NbZrN2 in I4_1/amd / LDA / mean atomic volume: 11.0 Å^3/atom
Mn3O2F4 in P4_2/mnm / PBE+U / mean atomic volume: 12.4 Å^3/atom
BeMgO2 in P3m1 / SevenNet-0 (machine-learned potential) / mean atomic volume: 9.5 Å^3/atom
Hf3ZrS6Se2 in Pm / LDA / mean atomic volume: 21.1 Å^3/atom
face-centered cubic palladium / PBE / mean atomic volume: 15.3 Å^3/atom; vs experiment: volume 14.71 Å³/atom (diffraction)
PbSnO3 in Amm2, (001)-plane biaxial strain: -1.2% / PBEsol / mean atomic volume: 13.6 Å^3/atom; vs experiment: unstrained PbSnO3 (Fd-3m): volume 15.39 Å³/atom (diffraction)
FeVO4 in Cmmm / PET-OMat-S (machine-learned potential) / mean atomic volume: 10.5 Å^3/atom; vs experiment: FeVO4 (Cmcm): volume 11.86 Å³/atom (diffraction)
CdZnO2 in P4/mmm / rev-vdW-DF2+U / mean atomic volume: 11.6 Å^3/atom
Cu3Li in I4/mmm / AM05 / mean atomic volume: 11.3 Å^3/atom
Al2In2As2SbP in P1, ordered P1 structure with 67% unlike-atom pairs / MACE-MPA-0 (machine-learned potential) / mean atomic volume: 26.9 Å^3/atom
L10 iron platinum / r2SCAN / mean atomic volume: 13.9 Å^3/atom; vs experiment: volume 13.80 Å³/atom (diffraction)
β-iron tetraphosphide, (001)-plane biaxial strain: -3% / PBEsol / mean atomic volume: 13.5 Å^3/atom; vs experiment: unstrained FeP4 (C2/c): volume 14.55 Å³/atom (diffraction)
CaTaPd4P4 in C2/m / r2SCAN / mean atomic volume: 16.7 Å^3/atom
Ca4BiAs in I4mm, at 1.5 GPa / PBE / mean atomic volume: 30.0 Å^3/atom
rutile nickel(II) fluoride in P4_2/mnm, (001)-plane biaxial strain: +0.8% / r2SCAN / mean atomic volume: 11.1 Å^3/atom; vs experiment: unstrained NiF2 (P42/mnm): volume 11.11 Å³/atom (diffraction)
WZ aluminum arsenide, (0001)-plane biaxial strain: +3% / CHGNet 0.3.0 (machine-learned potential) / mean atomic volume: 24.0 Å^3/atom; vs experiment: unstrained AlAs (F-43m): volume 22.67 Å³/atom (diffraction)